DFT-PBEsol run on ThGeO4 (I41/amd), -3% uniaxial strain along [100], other dimensions held finished: elastic strain energy = 12.77 meV atom⁻¹, longitudinal stress in uniaxial tension (+) or compression (−) = -9.976 GPa
rev-vdW-DF2 run on tetragonal ordered Cd0.5Zn0.5O (P4/mmm, No. 123) finished: theoretical density = 7.095 g/cm³, average nearest-neighbor distance = 2.122 Å, unit-cell parameter a = 3.976 Å, lattice parameter c = 3.106 Å, mean distance between the zinc site and the 4 closest atoms = 1.988 Å
DFT (LDA) run on orthorhombic MoAsI (Pnma, No. 62), at 2 GPa finished: average volume per atom = 21 A^3/atom
LAK run on HfZrO4 (P-4m2), +3% biaxial strain in the (100) plane finished: average volume per atom = 12 A^3/atom
DFT-PBEsol run on GeC5 (P3m1), +1.2% biaxial strain in the (0001) plane finished: ε(0) = 8
DFT (LDA) run on B2 AlRu finished: bulk modulus K = 233 GPa [experiment: bulk modulus = 208 GPa (polycrystal, experimental column of Table 8)]
PBE0@PBE run on cubic KF (Fm-3m, No. 225), +2.4% biaxial strain in the (001) plane finished: calculated VBM–CBM gap = 8.9 eV [experiment: unstrained KF (rocksalt, Fm-3m): band gap = 10.9 eV (80 K, direct, Γ15(3/2)-Γ1 interband threshold, optical absorption)]
rev-vdW-DF2 run on orthorhombic MoSeTe (Imm2, No. 44), Imm2 order with 65% unlike pairs finished: CBM effective mass = 0.56 m₀
DFT-r2SCAN run on cubic TlInCs2H6 (Fm-3m, No. 225) (remark: doubtful: it includes the strain energy of another functional's geometry) finished: formation energy = -0.1 eV/atom
PET-OMAD-S (machine-learned potential) run on TiMoN2 (R-3m) finished: G_Hill = 117.7 GPa, isotropic Young's modulus in the Voigt–Reuss–Hill (VRH) scheme = 311.8 GPa, C11 = 440.7 GPa, C12 = 200.9 GPa, C13 = 249.8 GPa, C33 = 381.3 GPa
SCAN run on tetragonal VNb2Ti2N5 (I4mm, No. 107), -1% biaxial strain in the (100) plane finished: N(E) within ~0.2 eV of EF = 0.485 states/eV per atom
DFT-PBEsol run on willemite-II Si3N4 finished: average volume per atom = 10 A^3/atom [experiment: Si3N4 (P63/m): volume = 10.39 Å³/atom (200 K, diffraction)]
DFT-r2SCAN run on orthorhombic ordered YMg1.5Cd2.5 (Amm2, No. 38) finished: formation energy = -0.1 eV/atom
rev-vdW-DF2 run on orthorhombic ordered GeS0.75Se0.25 (Imm2, No. 44) finished: theoretical density = 4.629 g/cm³, average nearest-neighbor distance = 2.423 Å, unit-cell parameter a = 3.908 Å, lattice constant b = 7.825 Å, lattice parameter c = 10.93 Å, mean distance between the germanium site and the 5 closest atoms = 2.698 Å
WC run on rocksalt NbC, on the lattice of NbN finished: N(E) within ~0.2 eV of EF = 0.346 states/eV per atom, Fermi velocity averaged over the Fermi surface = 8.440 10⁵ m/s
DFT (LDA) run on orthorhombic Ga7P6As (Imm2, No. 44), -1% uniaxial strain along [100] finished: harmonic mean of the directional hole effective masses = 0.187 m₀
PW91 run on orthorhombic Ru2Hf3N5 (Immm, No. 71) finished: N(E) within ~0.2 eV of EF = 0.240 states/eV per atom
DFT-PBE run on tetragonal CuCs3F5 (P4/mbm, No. 127) finished: total magnetic moment per atom = 0.1 μB/atom
HSE06@PBE run on rhombohedral AlGaO3 (R3, No. 146) finished: calculated min. direct gap = 5.895 eV [experiment: AlGaO3 (alloy, R-3c): band gap = 6.45 eV (film, XPS energy-loss onset)]
DFT-PBE run on Y2HfTiO7 (Cm) finished: CBM effective mass = 2.39 m₀
SevenNet-0 (machine-learned potential) run on hexagonal MoHfN2 (P-6m2, No. 187) finished: bulk modulus K = 272 GPa
DFT-PBEsol run on orthorhombic VCuTeSe (Pmm2, No. 25) finished: formation energy = -0.1 eV/atom
PET-OMat-S+D3(BJ) (machine-learned potential) run on rhombohedral Al4GaPAs4 (R3m, No. 160), -1% biaxial strain in the (0001) plane finished: elastic strain energy = 2.319 meV atom⁻¹, average of the two in-plane principal stresses (tension taken as positive) = -1.690 GPa
DFT-PBEsol run on trigonal Si2CGe (P3m1, No. 156), +0.8% uniaxial strain along [11-20] finished: unit-cell parameter a = 3.428 Å, lattice parameter c = 11.76 Å, theoretical density = 3.880 g/cm³, average nearest-neighbor distance = 2.054 Å, minimum first-shell coordination distance d_min of Si = 1.895 Å, longest Si–neighbour distance in the first coordination sphere = 2.341 Å
DFT-PBE run on orthorhombic VMo2N3 (Cmc21, No. 36) finished: N(E) within ~0.4 eV of EF = 0.472 states/eV per atom
MACE-MPA-0 (machine-learned potential) run on LiAlO2 (P41212) finished: C44 = 62.56 GPa, ν (Hill average) = 0.254, longitudinal wave velocity of the polycrystalline aggregate = 8.068 km/s, polycrystalline transverse sound velocity = 4.634 km/s, elastic-constant Debye temperature TD = 690.4 K [experiment: LiAlO2 (phase not stated): Debye temperature = 676 K (calorimetric, low-temperature heat capacity)]
MACE-MPA-0 (machine-learned potential) run on monoclinic ZnGeN2 (P21/c, No. 14) finished: average volume per atom = 12 A^3/atom [experiment: ZnGeN2 (Pna21): volume = 11.40 Å³/atom (diffraction)]
GFN1-xTB (tight binding) run on 15R-SiC, +1% biaxial strain in the (0001) plane, other dimensions held finished: CBM effective mass = 0.56 m₀ [experiment: unstrained SiC (15R, R3m): electron mass = 1 m_e]
MACE-MPA-0 (machine-learned potential) run on Sc2AlGaO6 (R3) (remark: without LO-TO splitting) finished: highest optical phonon frequency at Γ = 644 cm-1
DFT-r2SCAN run on cubic TiSrO3, at 16 GPa finished: lowest q = 0 optical phonon frequency ν_opt (minus sign if imaginary) = 163.0 cm-1
vdW-DF run on Sn2S3Se (Imm2), +2.4% uniaxial strain along [100], other dimensions held (remark: doubtful) finished: harmonic mean of the directional hole effective masses = 0.922 m₀
DFT-PBEsol run on tetragonal ZnAgPt6 (P4/mmm, No. 123), -1% uniaxial strain along [100] finished: lattice parameter c = 7.835 Å, theoretical density = 18.74 g/cm³, average nearest-neighbor distance = 2.725 Å, minimum first-shell coordination distance d_min of Pt = 2.710 Å, longest Pt–neighbour distance in the first coordination sphere = 2.817 Å, average transverse strain = 0.420 %